{"compound": "MgCdHg3S5", "space_group": "R3m", "system": "-4.5% (10-10) biaxial strain, out-of-plane dimension fixed", "method": "PET-MAD-S 1.6 (machine-learned potential)", "remark": "without LO-TO splitting", "top zone-centre optical mode [cm-1]": 397}
{"compound": "ordered Cd0.8Hg0.2Se", "space_group": "R3m", "system": "P = 4 GPa", "method": "r2SCAN", "remark": "without LO-TO splitting", "top zone-centre optical mode [cm-1]": 213}
{"compound": "MgHg6Se6Te", "space_group": "R3m", "method": "r2SCAN", "remark": "without LO-TO splitting", "top zone-centre optical mode [cm-1]": 302}
{"compound": "zinc-blende mercury selenide", "space_group": "F-43m", "system": "+2% (110) biaxial strain, out-of-plane dimension fixed", "method": "BEEF-vdW", "remark": "without LO-TO splitting", "top zone-centre optical mode [cm-1]": 95, "experimental value": "unstrained HgSe (F-43m): highest zone-centre phonon = 133 cm⁻¹ (90 K, Raman scattering)"}
{"compound": "Ti3NbC2N2", "space_group": "Pmm2", "method": "PBEsol", "remark": "without LO-TO splitting", "top zone-centre optical mode [cm-1]": 587}
{"compound": "SrLiAs", "space_group": "P6_3/mmc", "method": "PET-OMat-S (machine-learned potential)", "remark": "without LO-TO splitting", "top zone-centre optical mode [cm-1]": 376}
{"compound": "CaMgSe2", "space_group": "Cmcm", "method": "PBEsol", "remark": "without LO-TO splitting", "top zone-centre optical mode [cm-1]": 308}
{"compound": "solid hydrogen peroxide (HO)", "method": "LDA", "remark": "doubtful: the cell may not be fully relaxed; without LO-TO splitting", "top zone-centre optical mode [cm-1]": 2524}
{"compound": "NaGdSe2", "space_group": "R-3m", "system": "-2.4% biaxial strain in the (0001) plane, other dimensions held", "method": "PBEsol0", "remark": "without LO-TO splitting", "top zone-centre optical mode [cm-1]": 201}
{"compound": "gallium nitride", "space_group": "R3m", "system": "biaxial ε_∥ = -1.6%, (0001) plane", "method": "PBEsol", "remark": "without LO-TO splitting", "top zone-centre optical mode [cm-1]": 718, "experimental value": "unstrained GaN (F-43m): highest zone-centre phonon = 552 cm⁻¹"}
{"compound": "chalcopyrite copper gallium diselenide", "system": "+2.25% (110) biaxial strain, out-of-plane dimension fixed", "method": "PET-OMat-S+D3(BJ) (machine-learned potential)", "remark": "without LO-TO splitting", "top zone-centre optical mode [cm-1]": 229, "experimental value": "unstrained CuGaSe2 (chalcopyrite, I-42d): highest zone-centre phonon = 273 cm⁻¹ (single crystal, E mode, Raman)"}
{"compound": "CuInAl3GaO8", "space_group": "R3m", "system": "biaxial ε_∥ = -1%, (0001) plane", "method": "PBEsol", "remark": "without LO-TO splitting", "top zone-centre optical mode [cm-1]": 763}
{"compound": "AgNCO", "space_group": "P21/m", "system": "-4.5% uniaxial strain along [100]", "method": "r2SCAN+D3(BJ)", "remark": "without LO-TO splitting", "top zone-centre optical mode [cm-1]": 2252, "experimental value": "unstrained AgNCO (P21/m): highest zone-centre phonon = 2152 cm⁻¹ (powder, FT-IR absorption)"}
{"compound": "rock-salt gallium telluride", "space_group": "Fm-3m", "system": "-3% [111] uniaxial strain", "method": "LDA", "remark": "without LO-TO splitting", "top zone-centre optical mode [cm-1]": 103, "experimental value": "unstrained GaTe (C2/m): highest zone-centre phonon = 284 cm⁻¹ (Raman scattering)"}
{"compound": "Ba2Sc2O5", "space_group": "P4/mmm", "system": "at 3 GPa", "method": "rigid-ion Morse (force field)", "remark": "without LO-TO splitting", "top zone-centre optical mode [cm-1]": 877}
{"compound": "Sc2AuGa3", "space_group": "P3m1", "method": "PBEsol", "remark": "without LO-TO splitting", "top zone-centre optical mode [cm-1]": 248}
{"compound": "InAl5AsSb5", "space_group": "P3m1", "system": "P = 3 GPa", "method": "PET-OMat-S+D3(BJ) (machine-learned potential)", "remark": "without LO-TO splitting", "top zone-centre optical mode [cm-1]": 380}
{"compound": "Ga2Al3As3Sb2", "space_group": "Imm2", "method": "HSE06", "remark": "without LO-TO splitting", "top zone-centre optical mode [cm-1]": 372}
{"compound": "A15 Zr3Au", "space_group": "Pm-3n", "method": "r2SCAN", "remark": "without LO-TO splitting", "top zone-centre optical mode [cm-1]": 236}
{"compound": "Pb4Se2STe", "space_group": "Cmmm", "method": "PBEsol", "remark": "without LO-TO splitting", "top zone-centre optical mode [cm-1]": 168}
{"compound": "LiRh2Al", "space_group": "Fm-3m", "method": "PET-OMat-S (machine-learned potential)", "remark": "without LO-TO splitting", "top zone-centre optical mode [cm-1]": 441}
{"compound": "MgHg2S3", "space_group": "Cc", "method": "PBEsol", "remark": "without LO-TO splitting", "top zone-centre optical mode [cm-1]": 344}
{"compound": "Sr3ZnIn2", "space_group": "P4/mmm", "method": "PBEsol", "remark": "without LO-TO splitting", "top zone-centre optical mode [cm-1]": 117}
{"compound": "Ce2O2Se", "space_group": "P-3m1", "system": "on the lattice of Yb2O2Se", "method": "PBEsol", "remark": "without LO-TO splitting", "top zone-centre optical mode [cm-1]": 407}
{"compound": "HfPtNiZn", "space_group": "F-43m", "system": "biaxial ε_∥ = +1%, (111) plane", "method": "HSE06", "remark": "without LO-TO splitting", "top zone-centre optical mode [cm-1]": 172}
{"compound": "indium nitride", "space_group": "F-43m", "system": "P = 5 GPa", "method": "PET-OMat-S (machine-learned potential)", "remark": "without LO-TO splitting", "top zone-centre optical mode [cm-1]": 461, "experimental value": "InN (F-43m): highest zone-centre phonon = 457 cm⁻¹ (film, Raman scattering)"}
{"compound": "TaSe2", "space_group": "R-3m", "system": "-2.25% uniaxial strain along [11-20]", "method": "r2SCAN+D3(BJ)", "remark": "without LO-TO splitting", "top zone-centre optical mode [cm-1]": 273}
{"compound": "Cd2SnSiN4", "space_group": "I-4", "method": "r2SCAN", "remark": "without LO-TO splitting", "top zone-centre optical mode [cm-1]": 811}
{"compound": "YCd5", "space_group": "F-43m", "method": "MACE-MPA-0 (machine-learned potential)", "remark": "without LO-TO splitting", "top zone-centre optical mode [cm-1]": 179}
{"compound": "V2Au", "space_group": "C2/m", "system": "-1.6% uniaxial strain along [001]", "method": "PET-OMat-S (machine-learned potential)", "remark": "without LO-TO splitting", "top zone-centre optical mode [cm-1]": 282}
{"compound": "L12 ZrIr3", "method": "LDA", "remark": "without LO-TO splitting", "top zone-centre optical mode [cm-1]": 215}
{"compound": "ScNbGa", "space_group": "P4/nmm", "method": "MACE-MPA-0 (machine-learned potential)", "remark": "without LO-TO splitting", "top zone-centre optical mode [cm-1]": 212}